Crystal, Space group, System, expt., Method, Remark, Result
CsInTe₂, C2/c, -, -, HSEsol, -, lattice constant a 12.363 Å; lattice constant b 12.363 Å; lattice constant c 18.025 Å; cell angle β 99.83 degrees
Ca₁₀Ge₁₆B₆O₅₁, Pba2, -, -, r2SCAN+D3, -, lattice constant a 15.069 Å; lattice constant b 26.293 Å; lattice constant c 4.707 Å
CsSmGeSe₄, P2₁2₁2₁, -, band gap = 2.2 eV, B3LYP, 4f levels left out, calculated least direct gap 2.93 eV
double perovskite cesium sodium bismuth chloride, -, geometry from r2SCAN plus rVV10 nonlocal correlation, "optical gap = 3.1 eV (powder, diffuse reflectance)", B3LYP, -, calculated band gap 5.08 eV
monoclinic zinc diarsenide, -, -, band gap = 0.9 eV (298 K), r2SCAN+D4, -, calculated band gap 0.53 eV
LiNO₃ (lithium nitrate), R3̄c, -, formation enthalpy = -483.1 kJ/mol (298 K), revPBE+D3, -, formation energy -0.95 eV per atom
Ba₃MgTa₂O₉ (barium magnesium tantalate), P3̄m1, -, -, revTPSS, -, formation energy -3.08 eV per atom
NaV₂O₄, C2/c, -, -, vdW-DF3-opt2, in its own antiferromagnetic order, net magnetic moment 0.00 μB per atom